Q: What does AM05 give for Cu4Al3 [C2/m]?
A: The theoretical electronic band gap is 0.00 eV.
When Cu4Al3 (monoclinic) is measured, the band gap is 0 eV (metallic, no gap).

Task: estimate the HSE06 result for Ge3Si4C3 [Cm] (under 12 GPa).
Answer: volume 12.9 Å³/atom

Q: What does HSE06+D3 give for Ge2H4O2SSe [Pc] (under 1 GPa)?
A: The theoretical electronic band gap is 3.28 eV.

Task: estimate the PBEsol result for MoNi9As2 [P4/mmm] (+1.2% biaxial strain in the (110) plane).
Answer: volume 11.4 Å³/atom

Task: estimate the r2SCAN result for B13N2 [R-3m].
Answer: theoretical electronic band gap 0.00 eV

Q: What does r2SCAN+rVV10 give for La2NiVO6 [R-3] (under 3 GPa)?
A: The magnetic moment is 0.10 μB/atom.

Task: estimate the TM result for C6H18BGaO [P21/c].
Answer: electron effective mass m* 0.91 m_e

Q: What does WC give for GdCuO3 [R-3c]?
A: The magnetic moment is 1.40 μB/atom.

Task: estimate the PBEsol result for barium manganese tungstate [I4/mmm] (remark: not the ground state).
Answer: Voigt–Reuss–Hill shear modulus 51.61 GPa, E_VRH 134.4 GPa, highest spin moment of any atom 4.161 Bohr magnetons, polycrystalline Poisson's ratio ν (Hill average) 0.302, longitudinal acoustic velocity (polycrystalline average) 4.920 km s⁻¹ and S-wave velocity of the polycrystalline material 2.620 km s⁻¹
As measured, Ba2MnWO6 (cubic double perovskite, Fm-3m) has an ordered moment of 4.5 μB (for Mn, 2 K, neutron powder diffraction).

Task: estimate the HSE06 result for Pd2B [P63/mmc].
Answer: density of states N(E) averaged over approximately E_F ± 0.2 eV 0.458 states/eV per atom

Q: What does r2SCAN give for LaLuO3 [R-3c]?
A: The hole effective mass m_h* harmonically averaged over directions is 0.971 m_e.

Q: What does rSCAN give for Pb2HfTiO6 [Fm-3m]?
A: The hole effective mass m_h* harmonically averaged over directions is 0.479 m_e.

Task: estimate the r2SCAN+rVV10 result for BaSrLa2CoTe2O12 [R3].
Answer: highest spin moment of any atom 2.626 Bohr magnetons

Task: estimate the MACE-MPA-0 (machine-learned potential) result for Fe3Pt12Al [P4/mmm].
Answer: volume 15.0 Å³/atom

Q: What does HSE06 give for Sc2CoIn8 [P4/mmm]?
A: The volume is 21.5 Å³/atom.

Q: What does HSE06 give for Sc3Cd2In [P4/mmm]?
A: The density of states N(E) averaged over approximately E_F ± 0.2 eV is 0.511 states/eV per atom.

Task: estimate the r2SCAN+rVV10 result for ScMn2Ga4 [I4/mmm].
Answer: density of states N(E) averaged over approximately E_F ± 0.2 eV 0.576 states/eV per atom, spin polarisation near the Fermi level -11.18 % and highest spin moment of any atom 3.224 Bohr magnetons

Q: What does HSE06 give for SrCaPb4O10 [P1]?
A: The theoretical electronic band gap is 1.54 eV.

Q: What does PBEsol give for TiNiSi2 [Pmmm] (lattice fixed to that of TiPtSi2)?
A: The theoretical electronic band gap is 0.00 eV.

Q: What does PET-OMat-S (machine-learned potential) give for NbRh2Zn [I4/mmm]?
A: The elastic constant C44 is 92.90 GPa, the polycrystalline Poisson's ratio ν (Hill average) is 0.345, the longitudinal acoustic velocity (polycrystalline average) is 5.419 km s⁻¹, the S-wave velocity of the polycrystalline material is 2.632 km s⁻¹ and the Debye temperature derived from elastic moduli is 357.4 K.

Task: estimate the r2SCAN result for Mg3HgSe4 [Pmm2].
Answer: incompressibility 50 GPa

Q: What does PBEsol give for Zr2WAl [P4/mmm]?
A: The density of states N(E) averaged over approximately E_F ± 0.2 eV is 0.573 states/eV per atom, the Fermi velocity averaged over the Fermi surface is 4.365 10⁵ m/s, the Voigt–Reuss–Hill shear modulus is 60.37 GPa, the E_VRH is 157.9 GPa, the elastic constant C11 is 214.8 GPa and the elastic constant C12 is 111.1 GPa.

Q: What does r2SCAN give for BaPdRhGe2 [C2]?
A: The density of states N(E) averaged over approximately E_F ± 0.4 eV is 0.541 states/eV per atom and the total energy with respect to the I-4m2-ordered phase is -12.50 meV atom⁻¹.

Task: estimate the r2SCAN+D3(BJ) result for Zn2Al2S2Se3 [P-3m1].
Answer: volume 21.0 Å³/atom

Task: estimate the PET-OMAD-S (machine-learned potential) result for Mg3La4Ge [P4/mmm] (+1.5% biaxial strain in the (110) plane, other dimensions held).
Answer: ΔE vs. the undeformed cell 3.598 meV atom⁻¹ and average in-plane stress (σ_xx + σ_yy)/2 (tensile > 0) 1.296 GPa

Task: estimate the HSE06 result for Pd3Ag2Bi [Cmmm] (lattice fixed to that of Pd3Ag2Sn).
Answer: theoretical electronic band gap 0.00 eV

Task: estimate the HSE06 result for FeSn2 [Fddd].
Answer: E_form 0.08 eV atom⁻¹

Task: estimate the rVV10 result for MoSeTe [P3m1] (lattice fixed to that of MnSeTe).
Answer: incompressibility 55 GPa

Q: What does SOGGA11-X give for cubic STO (shear strain of +1.5% between the [001] and [110] directions)?
A: The theoretical smallest direct gap is 5.801 eV and the median energy of optical transitions is 10.74 eV.
Experimentally, unstrained SrTiO3 (perovskite, Pm-3m) has a smallest direct gap of 3.75 eV (ellipsometry).

Q: What does r2SCAN give for CaAlCl6 [Fm-3m]?
A: The E_form is -1.68 eV atom⁻¹.

Q: What does HSE06 give for K2ScH5 [P4/mmm]?
A: The elastic constant C33 is 60.55 GPa, the elastic constant C44 is 5.67 GPa, the polycrystalline Poisson's ratio ν (Hill average) is 0.261, the longitudinal acoustic velocity (polycrystalline average) is 4.452 km s⁻¹, the S-wave velocity of the polycrystalline material is 2.531 km s⁻¹ and the Debye temperature derived from elastic moduli is 310.1 K.

Task: estimate the r2SCAN result for Hf5VC6 [C2/m].
Answer: density of states N(E) averaged over approximately E_F ± 0.4 eV 0.252 states/eV per atom